## CuZr$_4$S$_8$ in F$\bar{4}$3m, cubic
DFT (r2SCAN) results
volume: 21.8 Å³ per atom

## CdAs2 in P43212
DFT (r2SCAN) results
volume: 27.4 Å³ per atom

## Nb$_4$CrSi$_3$ in I4/mcm, tetragonal
DFT (r2SCAN) results
volume: 15.3 Å³ per atom

## L12 CoNi$_3$
DFT (r2SCAN) results
volume: 10.7 Å³ per atom

## Al$_{31}$S in P4mm, tetragonal, NSP calculation
DFT (r2SCAN) results
volume: 16.1 Å³ per atom

## Li$_{17}$RhTa$_{18}$O$_{36}$ in P$\bar{3}$m1, trigonal
HSEsol results
volume: 9.4 Å³ per atom

## calcium silicofluoride in R$\bar{3}$, rhombohedral
DFT (r2SCAN) results
volume: 13.5 Å³ per atom

## GdCd5 in Cmmm
DFT (r2SCAN) results
volume: 23.1 Å³ per atom

## GdCo$_2$Ge$_2$ in I4/mmm, tetragonal
DFT (r2SCAN) results
volume: 15.7 Å³ per atom

## Lu$_2$ScNi$_9$ in R3m, rhombohedral
DFT (r2SCAN) results
volume: 13.3 Å³ per atom

## CaTi2SnO6 in Amm2
hybrid DFT (HSE06) results
volume: 12.9 Å³ per atom

## RbCaBr3 in Pnma
r²SCAN+rVV10 results
volume: 32.7 Å³ per atom

## scandium pyrosilicate in P$\bar{1}$, triclinic
DFT (r2SCAN) results
volume: 10.5 Å³ per atom
experiment: Sc2Si2O7 (C2/m): volume = 11.47 Å³/atom (diffraction)

## La$_2$MgHfO$_6$ in P2$_1$/c, monoclinic
hybrid DFT (HSE06) results
volume: 13.1 Å³ per atom

## gadolinium trichloride in P6$_3$/m, hexagonal
DFT (r2SCAN) results
volume: 24.6 Å³ per atom
experiment: volume = 24.09 Å³/atom (diffraction)

## LuAl7Te16O44 in P1
r²SCANh results
volume: 14.7 Å³ per atom